Calculated properties

BaGa2Te4 [Cccm], temperature: 300, grain: 50; Boltzmann equation in PET-MAD, on a structure that the potential relaxed and DFT didn't; wave-like tunneling fraction of κ_L at 300 K from the Boltzmann transport equation with a machine learning potential 5 %; proportion of heat-carrying phonon scattering due to 4-phonon interactions at 300 K (Peierls-Boltzmann equation, machine-learning force field) 8 %; MLIP-BTE mean free path Λ_50 at 50% thermal conductivity accumulation at 300 K 22.1 nm; mean phonon thermal conductivity κ_ph at 300 K and 50 nm grain size from the Boltzmann transport equation with a machine-learned interatomic potential 0.98 W m⁻¹ K⁻¹
Li-Cu-Sn compound Li₁₅Cu₈Sn₆ [R3̄m]; r2SCAN, from the optical spectrum; plasma frequency ω_p of the free electrons 4.69 eV
SrSn2Bi2 [P-3m1]; r2SCAN meta-GGA; magnetization M 0.00 Bohr magnetons per atom
GaGeHSr [P3m1]; r2SCAN meta-GGA; crystallographic density D_x 5.00 g cm⁻³; ΔE vs. competing phases -51 meV atom⁻¹; crystal binding energy relative to isolated atoms 3.30 eV per atom
K3Au2C6 [P-3m1]; r2SCAN+rVV10; formation enthalpy -0.09 eV per atom
orthorhombic FTl [Pbcm]; optB86b-vdW; volume per atom 21.5 Å^3/atom [observed: volume = 21.68 Å³/atom (diffraction)]
perovskite F₃KMg [Pm3̄m]; r2SCAN meta-GGA; high-frequency dielectric constant ε_∞ 2.03; lowest optical phonon frequency 159 cm^-1; ω_max(Γ) with LO–TO splitting 567 cm^-1; reciprocal effective permittivity for polarons (1/ε∞ − 1/ε0) 0.331 [observed: electronic permittivity = 1.85 (single crystal, infrared reflectivity at room temperature)]
chalcopyrite BeCN2 [I-42d]; an optimally tuned hybrid; computed band gap E_g 5.97 eV
strontium platinum arsenide SrPtAs [P6₃/mmc]; DFT (PBEsol); electron-phonon-coupling-weighted log-average phonon energy 9.5 meV; intrinsic London penetration depth 56 nm; clean-limit coherence length 92 nm; spread of SC gap Δ(k) over the FS 48 %; λ⟨ω²⟩ 102 meV²
CsBa2GeS4Cl [P21/c]; r2SCAN+rVV10; lowest optical phonon frequency at Γ 43 cm^-1; ω_max(Γ) with LO–TO splitting 417 cm^-1
Rh-Pb compound RhPb [P6₃/mmc]; isotropic Eliashberg theory in PBEsol; T_c (isotropic Migdal–Eliashberg) 0.0 K
MgTiB4 [P6/mmm]; r2SCAN meta-GGA; formation enthalpy -0.62 eV per atom
Mn3As2 [P42/nmc]; r2SCAN+rVV10; ΔE vs. competing phases 22 meV atom⁻¹
titanium silicide TiSi [Cmcm]; linear response in PBEsol; electron-phonon interaction constant λ 0.14
rhombohedral perovskite Cl₃CsGe; r2SCAN meta-GGA; volume per atom 32.4 Å^3/atom
gamma-O₂Te [P2₁2₁2₁]; r2SCAN+rVV10; formation enthalpy -1.11 eV per atom [observed: O2Te (P41212): formation enthalpy = -77.69 kcal/mol (298 K)]